Simulation summary

| compound | symmetry | case | expt. | method | remark | result |
|---|---|---|---|---|---|---|
| InVSe2 | P-6m2, no. 187 | Cd replacing In (Cd_{In}), 1 in 9 | - | HSE06 | - | ΔE_sub 0.08 eV |
| In3AsS3 | Cm | (010) surface, 10.1 Å film | - | HSE06 | - | calculated direct band gap 2.042 eV |
| GeBi2Te4 | R-3m, no. 166 | Nb replacing Bi (NbBi), 1 in 8 | - | vdW-DF-C09 | - | M_tot per cell 2 μB; maximum site-projected spin moment 1.551 μB |
| ScAuSn | P63mc | (10-10) surface, 11.8 Å film | - | HSEsol | - | calculated bandgap energy 0.00 eV |
| YFBr2 | - | I replacing Br (IBr) in a sheet, 1 in 18 | - | GGA-PBEsol | - | E_vac − E_CBM 3.73 eV |
| SrSn4 | Cmcm, no. 63 | (110) slab, 4.6 Å film | - | HSE06 | doubtful: it includes the strain energy of another functional's geometry | surface energy γ 0.50 J m-2 |
| Hf3Zr2CN4 | R3m, no. 160 | neutral missing Hf atom (VHf) (site 3 of 3), 30-atom cell | - | HSE12s | - | DOS within ~0.4 eV of EF 0.182 states/eV per atom |
| Ag5Al7 | P2/m, no. 10 | neutral Ag antisite on the Al site (AgAl) (next to 2 Ag and 10 Al), 24-atom cell, Al-rich | - | r²SCAN-L | doubtful: it includes the strain energy of another functional's geometry | defect formation enthalpy ΔHf 0.01 eV |
| V16SiC4 | C2/m, no. 12 | neutral missing vanadium atom (Va_{V}) (site 3 of 6), 42-atom cell | - | r²SCAN | - | DOS within ~0.4 eV of EF 0.742 states/eV per atom |
| MgNi2P2 | I4/mmm, no. 139 | Al replacing Ni (AlNi), 1 in 10 | - | r²SCAN | - | ΔE_sub 1.36 eV |
| Ag2In2GeSe6 | Cc, no. 9 | neutral missing Ge atom (VGe), 44-atom cell | undoped Ag2In2GeSe6 (Cc): band gap 1.62 eV (100 K, optical absorption edge) | r²SCAN0 | - | calculated largest eigenvalue gap in the neighborhood of the Fermi level 1.980 eV; calculated HOMO-LUMO gap 1.980 eV |
| Pb2HfSnO6 | R3, no. 146 | Ga replacing Pb (GaPb) (site 1 of 2), 1 in 6 | - | GGA-PBEsol | - | ΔE_sub 1.17 eV |